Mg4Se3O (space group Pm-3m, #221) by LAK => V/N 18.3 Å³ per atom
Y2Pt6P (space group C2/m), neutral Pt interstitial, 36-atom cell by HISS => density of electronic states g(E) within roughly 0.4 eV on either side of the Fermi level 0.279 states/eV per atom
Hf7TiC8 (space group C2/m, #12), neutral C vacancy (site 3 of 3), 32-atom supercell, elemental reference states by PET-OMAD-S (machine-learned potential) => formation enthalpy 1.50 eV
Ni6In2C (space group Fm-3m, #225) by HISS => density of electronic states g(E) within roughly 0.2 eV on either side of the Fermi level 0.411 states/eV per atom
Y4Zn3Al (space group Pmmm, #47), Ca-for-Y substitution (next to 2 Al and 6 Zn), 1-in-16 replacement by r2SCAN => density of electronic states g(E) within roughly 0.4 eV on either side of the Fermi level 0.672 states/eV per atom
(100) AcZnPO surface (space group P4/nmm, #129), film thickness 10.2 Å by PBEsol => electron affinity 2.91 eV
Cd3HgSe2Te2 (space group Pm, #6), neutral Se vacancy (next to 3 Cd and 1 Hg), cell size N_atoms = 32 by r2SCAN => average displacement of first-nearest-neighbor atoms away from the defect site -0.129 Å, maximum host-atom displacement Δr_max 1.788 Å
(100) KPdH surface (space group Cmcm, #63), film thickness 10.9 Å by MACE-MPA-0 (machine-learned potential) => surface energy σ 0.31 J/m²
(11-20) NiAs-type magnesium selenide surface, film thickness 11.5 Å by HSE06 => electron affinity 3.33 eV
CdBe2HgTe4 (space group I-42m, #121) by HSE06 => computed energy band gap 1.67 eV
ZrB2, (10-11) film, about 13 Å thick, with Hf for the outermost Zr by v2-sregTM => density of electronic states g(E) within roughly 0.2 eV on either side of the Fermi level 0.203 states/eV per atom
CdCl2 (cadmium chloride) (space group Fdd2, #43) by r2SCAN => V/N 30.1 Å³ per atom; vs observed: CdCl2 (R-3m): volume 24.94 Å³/atom (diffraction)
Cu2SiSe3 (space group Imm2, #44), neutral Se on the Cu site, 30-atom supercell, elemental reference states by r2SCAN+SOC (remark: doubtful: it includes the strain energy of another functional's geometry) => formation enthalpy 2.09 eV
Cd8S4SeTe3 (space group P1, #1), neutral S vacancy (site 1 of 4), cell size N_atoms = 32 by B3LYP => computed largest spacing between adjacent energy levels near the Fermi level 1.606 eV, computed E_LUMO − E_HOMO 1.606 eV
KAgCO3 (space group Pcca), neutral C vacancy, 24-atom cell by PBEsol => total magnetization of the cell 2.001 Bohr magnetons
YSc2Rh3 (space group P4/mmm, #123), Ir-for-Rh substitution (13-fold site), 1-in-12 replacement by PET-OMAD-S (machine-learned potential) => substitutional energy 0.02 eV
(11-20) Ga4NP2Sb surface (space group P3m1, #156), film thickness 9.5 Å by r2SCAN => surface energy σ 0.04 J/m²
Pt2B (space group P6_3/mmc, #194), Ta-for-Pt substitution, 1-in-16 replacement by BLYP (remark: doubtful: it includes the strain energy of another functional's geometry) => substitutional energy -0.59 eV
Nb5BGe3 (space group P63/mcm) by PBEsol => density of electronic states g(E) within roughly 0.4 eV on either side of the Fermi level 0.485 states/eV per atom
Sc3Ni4Ge2Si2 (space group Immm), neutral Si-on-Ge antisite, 33-atom cell, from the pure elements by r2SCAN+rVV10 => formation enthalpy -0.01 eV
(110) NbW2Mo surface (space group F-43m, #216), film thickness 11.2 Å by HSE06 => computed energy band gap 0.00 eV
double perovskite Ca2FeOsO6 (space group P2_1/c, #14), neutral Os on the Fe site, cell size N_atoms = 40 by PBEsol (remark: doubtful: the moment doesn't fit the electron count, so bands are partly filled on this k-mesh) => total magnetization of the cell 9.331 Bohr magnetons, highest spin moment of any atom 3.550 Bohr magnetons
(100) TaPd2 surface (space group Immm, #71), film thickness 7.1 Å by mBEEF => density of electronic states g(E) within roughly 0.2 eV on either side of the Fermi level 0.750 states/eV per atom
Cu2FeSiS4 (space group Pmn21), B substituting for Si, 1 in 4 by BEEF-vdW (remark: doubtful: the moment doesn't fit the electron count, so bands are partly filled on this k-mesh) => total magnetization of the cell 16.7 Bohr magnetons, highest spin moment of any atom 3.249 Bohr magnetons
(10-11) AgCu2Sn4 surface (space group R-3m, #166), film thickness 3.7 Å by SOGGA (remark: doubtful: it includes the strain energy of another functional's geometry) => surface energy σ 0.67 J/m²
Sn3Ge3Si4 (space group Cm, #8), neutral Ge vacancy (next to 1 Ge and 3 Si), cell size N_atoms = 30 by r2SCAN => maximum host-atom displacement Δr_max 2.204 Å
ZrI2 (zirconium diiodide), sheet by HISS (remark: doubtful: the step to a band edge, which was taken from another method's bands, may not hold here) => computed largest spacing between adjacent energy levels near the Fermi level 0.829 eV, computed E_LUMO − E_HOMO 0.829 eV
(100) Ag2CdGeS4 surface (space group I-42m, #121), film thickness 13.9 Å by r2SCAN => valence band maximum below the vacuum level 6.34 eV
PtTeSeS3 (space group P1) by HSE06+D3(BJ) (remark: doubtful) => computed energy band gap 0.37 eV
RhSn2 (space group Fm-3m, #225) by PBEsol => V/N 21.0 Å³ per atom; vs observed: RhSn2 (I4/mcm): volume 19.37 Å³/atom (diffraction)
Ta5Mo (space group P-3m1, #164), W-for-Mo substitution, 1-in-6 replacement by PBEsol => substitutional energy 0.14 eV
SrMg6Ge2 (space group P4/mmm, #123), Ga-for-Ge substitution, 1-in-8 replacement by PBEsol => substitutional energy 0.23 eV